DFT results

Within GGA-PBEsol, 2H-CSi (space group #186) (-2% biaxial strain in the (0001) plane) is found to have a static k value of 10.5. As measured, unstrained CSi (4H, P63mc) has a static permittivity of 9.7 (300 K).
diamond cubic Si was studied in r²SCAN, where its cell volume per atom equals 20.1 A^3/atom. In the lab, Si (Fd-3m) shows a volume of 20.02 Å³/atom (298 K, diffraction).
Within GGA-PBEsol, WZ AsGa (at 2 GPa) is found to have a conduction-band effective mass of 0.04 m0. In the lab, AsGa (F-43m) at ambient pressure shows an electron mass of 0.07 m_e (300 K).
monoclinic Hf3N6Ti2Zr (space group #6) was studied in PET-OMAD-S (machine-learned potential), where its heat of formation equals -1.93 eV per atom.
Within PET-OMat-S (machine-learned potential), TiNbN2 (space group P4/mmm) is found to have a cell volume per atom of 10.4 A^3/atom.
rhombohedral C2NiO6Sn (space group #148) was studied in PBE+U, where its magnetic moment per atom equals 0.20 Bohr magnetons per atom.
Within GGA-PBEsol, tetragonal AlNbO6Sr2 (space group #123) (-0.75% uniaxial strain along [100]) is found to have a strain-induced change in total energy of 0.709 meV atom⁻¹ and a σ_uniaxial (tensile > 0) of -2.398 GPa.
Within r²SCAN, GeFe2O4 (space group Fd-3m) (no spin) (remark: doubtful: the average over energy may be far from the value at the Fermi level itself, and can even change the other way) is found to have a near-Fermi-level density of states (DOS, window half-width ≈ 0.4 eV) of 0.520 states/eV per atom.
Within HSE06, hexagonal OSn (space group #186) is found to have a calculated E_gap of 1.76 eV. In experiments on OSn (P4/nmm), the band gap is 0.7 eV.
Within revTPSS, TaWMo2P4 (space group Amm2) (remark: doubtful: it includes the strain energy of another functional's geometry) is found to have a heat of formation of -0.69 eV per atom.
MgCu2SiO4 (space group P-3m1) (at 4 GPa) was studied in rigid-ion Morse (force field), where its cell volume per atom equals 10.7 A^3/atom.
InGaY2N4 (space group P-42m) (-1.5% biaxial strain in the (100) plane) was studied in SevenNet-0+D3(BJ) (machine-learned potential), where its strain-induced change in total energy equals 2.543 meV atom⁻¹ and its ⟨σ∥⟩ (tension positive) equals -1.738 GPa.
wurtzite InP (space group P63mc) was studied in LDA, where its bulk modulus K equals 71 GPa. Measurements on InP (F-43m) find a bulk modulus of 72.9 GPa.
Within GGA-PBEsol, cubic Ga3Y (space group #221) is found to have a Poisson's ratio (Voigt–Reuss–Hill average) of 0.257, an aggregate compressional wave velocity VP of 4.498 km/s, a transverse acoustic velocity vT in polycrystalline form of 2.573 km/s and a θD from the mean sound velocity of 321.1 K.
C11b NbSi2 (space group I4/mmm) was studied in MACE-MPA-0 (machine-learned potential), where its heat of formation equals -0.47 eV per atom. In the lab, NbSi2 (P6222) shows a formation enthalpy of -32.1 kcal/mol (298 K).
cubic BaTiO3 (space group Pm-3m) (-4.5% biaxial strain in the (001) plane, other dimensions held) was studied in GGA-PBE, where its conduction-band effective mass equals 0.55 m0. When unstrained BaTiO3 (phase not stated) is measured, the electron mass is 10 m_e (smallest effective mass, slightly oxygen-deficient).